Computed values

PBE run on MgZn3Si4N8 [P1] (remark: doubtful: it includes the strain energy of another functional's geometry) finished: ΔEf = -0.89 eV atom⁻¹
MACE-MPA-0 (machine-learned potential) run on Zr5HfN6 [Pmmm], P atom occupying a N lattice site (P_N) (site 4 of 4), 1 in 12 finished: substitutional energy = 1.77 eV
SCAN run on zinc-blende BP [F-43m] finished: atomic volume = 11.6 A^3/atom [measured: volume 11.77 Å³/atom (diffraction)]
SevenNet-0 (machine-learned potential) run on Li4MgZnSiGeO8 [Pm] finished: incompressibility = 83 GPa
r2SCAN run on AlIr3 [Pm-3m] finished: length of lattice vector a = 3.837 Å
PBEsol run on ZnSiO3 [Ibam] finished: average high-frequency dielectric constant = 2.701, long-wavelength refractive index n∞ averaged over polarisation directions = 1.643 [measured: ZnSiO3 (amorphous): refractive index 1.65 (at 589 nm)]
PBE run on CuPt-ordered GaP0.5As0.5 (11-20), 8.0 Å film finished: valence band maximum below the vacuum level = 5.16 eV
PBE run on SrCeO3 [P3m1], (11-20) surface, 3.9 Å film finished: surface formation energy = 0.68 J/m²